Simulation summary

Q: What does GGA-PBEsol give for trigonal KNaTiF6 in P312, no. 149 (+2% biaxial strain in the (10-10) plane)?
A: The average volume per atom is 17.0 Å^3/atom.

Task: estimate the PET-OMat-S (machine-learned potential) result for rhombohedral GaAl2BP4 in R3m, no. 160 (-2.4% biaxial strain in the (0001) plane).
Answer: average volume per atom 17.9 Å^3/atom

Task: estimate the r2SCAN meta-GGA result for tetragonal Cd2SiS4 in I-42m, no. 121.
Answer: average volume per atom 24.8 Å^3/atom

Q: What does HISS give for cubic MnIrCoPb in F-43m, no. 216 (at 12 GPa)?
A: The average volume per atom is 14.9 Å^3/atom.

Measurements on BaO2 (I4/mmm) find a volume of 16.33 Å³/atom (diffraction).
Task: estimate the r2SCAN meta-GGA result for tetragonal BaO2 in I4/mmm, no. 139.
Answer: average volume per atom 16.6 Å^3/atom

Experiment gives ZnGeAs2 (I-42d) a volume of 22.40 Å³/atom (diffraction).
Task: estimate the GGA-PBEsol result for chalcopyrite ZnGeAs2.
Answer: average volume per atom 22.4 Å^3/atom

Q: What does SevenNet-0 (machine-learned potential) give for orthorhombic Na2LiO9 in Imm2, no. 44 (remark: doubtful: it relaxed to a cell whose proportions differ from the given one's by over 8%)?
A: The average volume per atom is 12.9 Å^3/atom.

Task: estimate the HISS result for cubic PtAgZn2 in Fm-3m, no. 225.
Answer: average volume per atom 14.9 Å^3/atom

Q: What does BLYP give for Zr2InMg in P4/mmm?
A: The average volume per atom is 23.1 Å^3/atom.

Task: estimate the HSE06 hybrid DFT result for orthorhombic Eu2Bi3 in Immm, no. 71.
Answer: average volume per atom 34.5 Å^3/atom

Task: estimate the r2SCAN meta-GGA result for rhombohedral MgZnSe2 in R-3m, no. 166 (-2.4% biaxial strain in the (10-10) plane).
Answer: average volume per atom 19.1 Å^3/atom

Q: What does CAM-B3LYP give for SrYAgS2Se in Cmcm?
A: The average volume per atom is 25.1 Å^3/atom.

As measured, In2O3 (R-3c) has a volume of 12.61 Å³/atom (diffraction).
Q: What does PBE0-1/3 give for orthorhombic In2O3 in Pbcn, no. 60?
A: The average volume per atom is 12.1 Å^3/atom.

Task: estimate the GGA-PBEsol result for RbFeF6 in R-3m.
Answer: average volume per atom 15.6 Å^3/atom

Task: estimate the HSE06 hybrid DFT result for orthorhombic TiIrCu in Cmcm, no. 63.
Answer: average volume per atom 14.4 Å^3/atom

Task: estimate the GGA-PBEsol result for Na3CuAgAuC6 in Cm.
Answer: average volume per atom 17.6 Å^3/atom

Task: estimate the r2SCAN meta-GGA result for tetragonal NiPt2 in I4/mmm, no. 139.
Answer: average volume per atom 13.9 Å^3/atom

Task: estimate the r2SCAN+rVV10 result for MnCoPtAl in F-43m.
Answer: average volume per atom 13.1 Å^3/atom

Q: What does GGA-PBEsol give for hexagonal BaO in P63/mmc, no. 194 (started as wurtzite)?
A: The average volume per atom is 24.1 Å^3/atom.

Q: What does PET-OMAD-S (machine-learned potential) give for trigonal Sc3NiPt2 in P-3m1, no. 164?
A: The average volume per atom is 16.7 Å^3/atom.

Q: What does LAK give for L12 TiAl3 in Pm-3m, no. 221?
A: The average volume per atom is 15.6 Å^3/atom.

Task: estimate the BEEF-vdW result for trigonal PbGe12Si3 in P3m1, no. 156.
Answer: average volume per atom 24.5 Å^3/atom

Task: estimate the HISS result for cubic VCr2 in Fd-3m, no. 227.
Answer: average volume per atom 11.9 Å^3/atom

In experiments on unstrained Li2O (Fm-3m), the volume is 8.19 Å³/atom (diffraction).
Q: What does r2SCAN+D3(BJ)-ATM give for Li2O in Fm-3m (+2.4% biaxial strain in the (110) plane)?
A: The average volume per atom is 8.1 Å^3/atom.

Q: What does PET-OMat-S+D3(BJ) (machine-learned potential) give for monoclinic BClBrI in P21/m, no. 11?
A: The average volume per atom is 32.7 Å^3/atom.

Task: estimate the HSE06 hybrid DFT result for monoclinic HgPb2I3Cl in Cm, no. 8 (remark: doubtful: it relaxed to a cell whose proportions differ from the given one's by over 8%).
Answer: average volume per atom 54.4 Å^3/atom

In experiments on unstrained MoPt2 (Immm), the volume is 14.77 Å³/atom (diffraction).
Q: What does HISS give for orthorhombic MoPt2 in Immm, no. 71 (+0.8% biaxial strain in the (100) plane)?
A: The average volume per atom is 14.9 Å^3/atom.

Task: estimate the Stillinger-Weber (force field) result for CdHg4SeS2Te2 in Cm.
Answer: average volume per atom 28.9 Å^3/atom

Task: estimate the vdW-DF3-opt1 result for trigonal ZrSnTe4 in P3m1, no. 156.
Answer: average volume per atom 31.0 Å^3/atom

Q: What does HSE06 hybrid DFT give for orthorhombic Sr2MgSb2 in Cmc21, no. 36 (-1.6% uniaxial strain along [001])?
A: The average volume per atom is 33.9 Å^3/atom.

Task: estimate the TM result for hexagonal Sr3ZnGa3Si2 in P-62m, no. 189.
Answer: average volume per atom 22.4 Å^3/atom

As measured, WN (P-6m2) has a volume of 10.23 Å³/atom (diffraction).
Q: What does MACE-MPA-0 (machine-learned potential) give for hexagonal WN in P63mc, no. 186 (remark: doubtful)?
A: The average volume per atom is 9.9 Å^3/atom.